Computed values

Na₂LiRuF₆ (P2₁/c, No. 14) by DFT (r2SCAN) -> volume per atom 11.3 A^3/atom
MgZrBi₂ (P4/mmm, No. 123) by r2SCAN+rVV10 -> volume per atom 24.8 A^3/atom
Zr₂V₃Pt (P6₃/mmc, No. 194) by DFT (r2SCAN) -> volume per atom 16.6 A^3/atom
RbTl₂RhBr₆ (P2₁/c, No. 14) by r2SCAN+rVV10 -> volume per atom 31.9 A^3/atom
CeNiGe₂ (Cmcm, No. 63) by DFT (r2SCAN) -> volume per atom 18.7 A^3/atom [measured: volume 18.65 Å³/atom (diffraction)]
La₂ScZn (Imm2, No. 44) by DFT (r2SCAN) -> volume per atom 28.3 A^3/atom
LiErW₂O₈ (P2/c, No. 13) by DFT (r2SCAN) -> volume per atom 12.0 A^3/atom
Hf₄C₂Se (R3̄m, No. 166) by DFT (r2SCAN) -> volume per atom 16.2 A^3/atom